Calculated properties

According to LDA, FN2Rb2 [C2/m, no. 12] has a computed Eg of 0.00 eV. According to DD-RSH-CAM, CsLiCu2Br4 [I222] (+0.5% uniaxial strain along [100]) (remark: doubtful: the differences between the cells may be largely numerical noise or rounding) has a computed min. direct gap of 6.511 eV. At the PBEsol level, NSeTa [C2/m, no. 12] (remark: without LO-TO splitting) shows a highest phonon wavenumber at q = 0 (without LO–TO splitting) of 832 1/cm. At the r2SCAN level, the molybdenum tungsten germanide MoW3Ge8 [Immm, no. 71] shows a Mo–neighbour distance averaged over the 10 closest atoms of 2.709 Å. At the RS-DDH level, AlBN2 [Pmc21, no. 26] shows a computed Eg of 5.94 eV. At the mBJ level, Ba2ZrPtO6 [Fm-3m] (remark: doubtful) shows an electron effective mass of 0.40 mₑ. According to PBEsol, AgZrZn2 [Amm2] has a density of states N(E) averaged over approximately EF ± 0.2 eV of 0.499 states/eV per atom, an average band velocity magnitude at EF of 4.925 10⁵ m/s, a Hill shear modulus of 44.44 GPa, a VRH Young's modulus of 117.4 GPa, an orientationally averaged unscreened plasma frequency of 4.665 eV and a ρ × λ (directional average) of 12.65 10⁻¹⁶ Ω m². Experimentally, unstrained CuBiW2O8 (P1) has a smallest direct gap of 1.95 eV (powder, optical absorption). According to PBEsol, the copper bismuth tungsten oxide CuBiW2O8 [P1, no. 1] (+0.5% (001) biaxial strain) has a computed min. direct gap of 1.318 eV. According to r2SCAN, Nb3Co intermetallic [Fm-3m, no. 225] has an atomic volume of 15.9 Å³/atom. At the HSE06 level, the calcium beryllium phosphide CaBe2P2 [P-3m1, no. 164] shows a computed min. direct gap of 2.196 eV. At the PBEsol+U level, the mercury zinc selenide HgZn3Se4 [P3m1, no. 156] shows an electron effective mass of 0.06 mₑ. According to MS-PBEl, HfRu2Sb2 [I4/mmm] has a heat of formation of 0.05 eV per atom. At the LDA+U level, Cu3PSe4 [I-42m, no. 121] shows a lowest Γ-point phonon frequency excluding acoustic modes (imaginary reported as negative) of 53.88 1/cm. At the vdW-DF2 level, HfPbS3Te [P3m1, no. 156] shows a heat of formation of -0.91 eV per atom. According to HSE06, BCu2GaSeTe3 [P1, no. 1] has an atomic volume of 23.3 Å³/atom. At the MACE-MPA-0 (machine-learned potential) level, the beryllium cadmium selenide Be2Cd3Se5 [R3m, no. 160] shows a lowest Γ-point phonon frequency excluding acoustic modes (imaginary reported as negative) of 22.04 1/cm.